Simulation summary

crystal, symmetry, functional, remark, result, measured
MoGeSi, P4/nmm, r²SCAN, -, unscreened Drude plasma energy 2.53 eV; smallest principal Drude plasma energy ħω_p 2.33 eV; lowest plasmon energy ħω_pl 20.86 eV; solar absorptance at zero transmittance 55 %; T_lum (film thickness 10 nm) 22 %; width of the photon-energy range with hyperbolic dispersion 0.00 eV, -
C15H14AuCl2NS2, C2/c, r2SCAN+rVV10, -, energy above the convex hull 177 meV/atom; crystal binding energy relative to isolated atoms 4.80 eV/atom; calculated density 2.29 g/cm3; energy of formation including the spin-orbit interaction -0.070 eV/atom, -
cesium yttrium scandium iodide (CsYScI6), C2, r2SCAN+rVV10 shifted to the HSE06 gap, -, RI at 589 nm (vibration direction 23° from a) 1.85; RI at 589 nm (26° from the c axis) 1.94; refractive index along the b axis at 589 nm 2.20, -
intermetallic MnRhPdAl, I-4m2, r²SCAN, -, heat of formation -0.79 eV/atom, -
Ba2Al7Sn, P-4m2, r²SCAN, -, calculated band gap 0.00 eV, -
rubidium lithium titanium selenide (Rb2Li2TiSe4), P42/mcm, r2SCAN+rVV10, -, energy above the convex hull 0.0 meV/atom; crystal binding energy relative to isolated atoms 3.76 eV/atom; calculated density 3.65 g/cm3, -
AgIr(SO4)2, C2/m, r²SCAN, -, average QTAIM atomic volume of Ag 19.5 Å³; average QTAIM atomic volume of Ir 13.3 Å³; average QTAIM atomic volume of S 3.7 Å³; average QTAIM atomic volume of O 13.6 Å³, -
palladium gold antimonide (PdAu2Sb4), C2/m, r²SCAN, -, R at λ = 450 nm 68 %; R at λ = 550 nm 71 %; R at λ = 633 nm 71 %; R at λ = 650 nm 72 %, -
lithium silver scandium fluoride (LiAg2ScF6), P21/c, r2SCAN shifted to the HSE06 gap, -, "E_onset (direct absorption, α = 1/μm) 5.21 eV; calculated optical absorption onset relative to E_g 0.74 eV; E_onset (direct absorption, α = 10/μm) 7.03 eV; direct-transition absorption coefficient α(589 nm) 0.00 per μm; photovoltaic efficiency limit of a 0.5 μm film from direct optical transitions 0.0 %", -
C15H11NO2, P21, r2SCAN+rVV10, -, electron effective mass for density of states calculations 3.5 m0; CB effective density of states at 300 K 1.7e+20 cm^-3; CB1–CB2 separation 0.09 eV; hole effective mass m_h* 20 m0; m_dh* 15 m0; valence-band effective DOS at 300 K 1.4e+21 cm^-3, -
Y8P3S4, C2/m, r²SCAN, -, shear modulus 57.7 GPa; E 142 GPa; Poisson's coefficient ν 0.23; calculated density 4.49 g/cm3; bulk modulus −V(∂P/∂V) 88.4 GPa; universal elastic anisotropy index 0.58, -
rubidium cadmium aluminum fluoride (RbCdAlF6), Imma, r²SCAN, -, main component V_zz of the EFG tensor at Al 1.56 ×10²¹ V/m²; η of the EFG at Al 0.05; magnitude of e²qQ/h at the Al site 5.53 MHz; highest ν_NQR(Al) 1.66 MHz, -
Rb2CaCuBr6, P4/mmm, r2SCAN+rVV10, -, shortest Cu–Br bond length 2.39 Å; shortest Ca–Br bond length 2.74 Å; shortest Rb–Br bond length 3.64 Å, -
intermetallic La3Ag9Al2, Immm, r²SCAN, -, shortest Ag–Al bond length 2.67 Å; shortest Ag–Ag distance 2.72 Å; shortest La–Ag bond length 3.22 Å, -
palladium gold telluride (Pd5AuTe), P4/mmm, r²SCAN, -, R at λ = 450 nm 58 %; R at λ = 550 nm 59 %; R at λ = 633 nm 62 %; R at λ = 650 nm 62 %, -
antiperovskite Fe3RhN, -, r2SCAN with spin–orbit coupling, -, spin part of the magnetisation 1.98 T, net moment 1.66 μB/atom (from the saturation magnetisation)
ordered LaMg0.5Zn1.5, P-3m1, r²SCAN, -, average QTAIM atomic volume of La 24.7 Å³; average QTAIM atomic volume of Mg 8.7 Å³; average QTAIM atomic volume of Zn 28.2 Å³, -
CuAl2Se3S, P1, HSE06, -, calculated band gap 0.41 eV, -
Pd5Te, C2/m, r²SCAN, -, volume per atom 16.2 Å³/atom, -
neodymium nickel oxide (Nd2NiO4), Cmce, r2SCAN+U, 4f levels left out, calculated band gap 2.75 eV, -
rubidium bismuth chloride (RbBiCl14), P1, r2SCAN+rVV10, -, 4p-projected electron count per Rb site in the occupied bands 6.0; Rb 4p-band center vs. VBM (occupied states) -9.09 eV; 6s-projected electron count per Bi site in the occupied bands 1.9; Bi 6s-band center vs. VBM (occupied states) -8.99 eV; 6p-projected electron count per Bi site in the occupied bands 1.9; 3p-projected electron count per Cl site in the occupied bands 5.1, -
chromium zirconium oxide (CrZrO4), P1, r2SCAN+U shifted to the HSE06 gap, -, "calculated optical absorption onset relative to E_g 0.10 eV; E_onset (direct absorption, α = 10/μm) 2.67 eV; direct-transition absorption coefficient α(589 nm) 0.00 per μm; photovoltaic efficiency limit of a 0.5 μm film from direct optical transitions 12.1 %", -
intermetallic Ni4PtIn, F-43m, r²SCAN, -, saturation magnetization 0.27 T; spin polarization at the Fermi level -48 %, -
C12H19Cl3O2, P21, r2SCAN+rVV10, -, stiffness coefficient c46 0.1 GPa, -